DFT-r2SCAN gives rhombohedral AlFe7 [R-3m] a calculated density of 7.24 g/cm3, an energy above the lowest-energy combination of other phases of 21 meV per atom, a cohesive energy of 4.62 eV/atom and a total DOS at the Fermi energy of 0.54 per eV per atom.
r2SCAN+rVV10 gives alpha-PbO2-type tin dioxide [Pbcn] an E_form of -1.9 eV/atom. In the lab, SnO2 (cassiterite, P42/mnm) shows a formation enthalpy of -577.63 kJ/mol (298 K).
DFT-r2SCAN gives trigonal Nb3CaNaTe3O18 [P-3m1] a magnetic moment of 0.0 μB/atom.
r2SCAN+rVV10 predicts that tetragonal TaAuSbS5 [P4/nmm] has a magnetic moment of 0.0 μB/atom.
r2SCAN+rVV10 gives monoclinic SnZnAg2S3 [C2/c] a magnetic moment of 0.0 μB/atom.
r2SCAN+U gives tetragonal FeCuLuSrO5 [P4mm] a cell volume per atom of 12 Å^3/atom.
DFT-r2SCAN gives beta-tellurium dioxide [Pbca] a compression modulus of 28 GPa. In experiments on it, the bulk modulus is 51.3 GPa (orthorhombic).
r2SCANh gives orthorhombic potassium manganate [Pnma] a calculated minimum vertical gap between the valence and conduction bands of 1.16 eV, a calculated density of 2.88 g/cm3 and an energy above the lowest-energy combination of other phases of -7 meV per atom. Experimentally, it has a density of 2.8 g/cm³ (296 K).
r2SCAN+rVV10 predicts that monoclinic BiGeRuO7 [C2] has an E_form of -1.2 eV/atom.
DFT-r2SCAN predicts that the (001) surface of YAlB4 [Cmmm] has a surface energy γ of 2.0 J/m².
DFT-r2SCAN gives trigonal Ti6Sc5Mg7S24 [P-3m1] an energy above the lowest-energy combination of other phases of 37 meV per atom and a total DOS at the Fermi energy of 0.08 per eV per atom.
DFT-r2SCAN predicts that rhombohedral Sc2OH4 [R3m] has a compression modulus of 92 GPa.
HSEsol gives wurtzite CdTe [P63mc] a calculated minimum vertical gap between the valence and conduction bands of 1.55 eV, a calculated density of 5.86 g/cm3 and an energy above the lowest-energy combination of other phases of -315 meV per atom. In the lab, it shows a density of 5.9 g/cm³ (wurtzite, 300 K). In the lab, CdTe (P63mc) shows a band gap of 1.47 eV (film, UV-Vis absorption).
DFT-r2SCAN gives monoclinic RuCuSrO5 [C2/c] an E_form of -1.4 eV/atom.
DFT-r2SCAN predicts that tetragonal VNbNaI6 [P42/m] has a magnetic moment of 0.6 μB/atom.
DFT-r2SCAN gives tetragonal Th4CrO8 [P-4] a site magnetic moment (max.) of 2.98 μ_B, a magnetisation μ_0M of 0.00 T, a magnitude of the spin polarisation of the Fermi-level density of states of 0.00 % and a min(E_non-FM) − E_FM of -629.6 meV per magnetic atom.